Simulation summary

When RhCo4 (R-3m) is calculated with DFT-PBEsol, the magnetic moment per atom is 1.43 μB/atom.
When Ag2CuClBr2 (P3m1) is calculated with rSCAN (remark: doubtful: it includes the strain energy of another functional's geometry), the formation energy from the elements is -0.47 eV atom⁻¹.
When TiHfS4 (P3m1) is calculated with PET-OMAD-S+D3(BJ) (machine-learned potential), the lowest zone-centre optic mode frequency (negative when imaginary) is 32.59 1/cm.
We ran DFT-PBEsol on TaC (P3m1) and found that its formation energy from the elements is -0.03 eV atom⁻¹. In experiments on TaC (Fm-3m), the formation enthalpy is -144.1 kJ/mol (compiled thermochemical value).
When SbBAs2 (P-3m1) is calculated with DFT (LDA), the atomic volume is 18.6 Å³ per atom.
We ran DFT-PBEsol on CaSrO4 (I422) (+3% uniaxial strain along [001]) and found that its theoretical electronic band gap is 2.47 eV.
When ZrBeSi (P63/mmc) (+1.5% biaxial strain in the (10-10) plane, other dimensions held) is calculated with DFT-PBEsol (remark: without LO-TO splitting), the highest Γ-point phonon frequency is 661 1/cm.
We ran DFT-PBEsol on MgAu4Sn (F-43m) (remark: doubtful: it includes the strain energy of another functional's geometry) and found that its formation energy from the elements is -0.16 eV atom⁻¹.
When half-Heusler ZrPdSn (+1.5% biaxial strain in the (111) plane) is calculated with DFT-r2SCAN (remark: without LO-TO splitting), the highest Γ-point phonon frequency is 195 1/cm.
We ran revPBE on Si5Ge3 (P-43m) and found that its CBM effective mass is 0.33 mₑ.
When SnGe2SiO8 (C2/m) (-1% biaxial strain in the (001) plane) is calculated with DFT-r2SCAN, the theoretical smallest direct gap is 2.873 eV.
We ran rev-vdW-DF2 on PbSi5C5Sn (P3m1) and found that its atomic volume is 13.7 Å³ per atom.